Calculated properties

CaTeO4 (space group Pbcn) by DFT (r2SCAN) → rms displacement along one axis at 298 K (Ca) 0.087 Å, rms displacement along one axis at 298 K (Te) 0.067 Å, rms displacement along one axis at 298 K (O) 0.090 Å
O6 Pb2 Ti1 Zr1 (space group P4mm, #99) by DFT (r2SCAN) → refractive indices for light polarised (across c) 2.426, refractive indices for light polarised (along c) 2.358 [expt.: PbZr0.5Ti0.5O3 (alloy, P4mm): refractive index 2.54 (film, ellipsometry at 633 nm)]
beta-Ag3VO4 by r²SCAN + SOC (remark: The undoped crystal's own electrons and holes change the coefficient by 10 μV/K or more up to 10¹⁸ per cm³ at 600 K and up to 10¹⁹ at 900 K, and the second set's often at heavier doping and lower temperature too. Those values, of which some even have their sign reversed, hang on the gap, and on giving electrons and holes the same relaxation time. r2SCAN usually makes a gap too narrow. HSE06 gives these bands a gap of 1.98 eV) → undoped Seebeck coefficient (a, 600 K) -342 μV/K, undoped Seebeck coefficient (a, 900 K) -289 μV/K, undoped Seebeck coefficient (c, 600 K) -566 μV/K, undoped Seebeck coefficient (c, 900 K) -439 μV/K
Ca2CuNSe (space group P4/mmm) by DFT (r2SCAN) → strongest infrared line 666 cm-1, strongest infrared line's intensity 1253 km/mol, total infrared intensity 3296 km/mol, highest polar longitudinal frequency 732 cm-1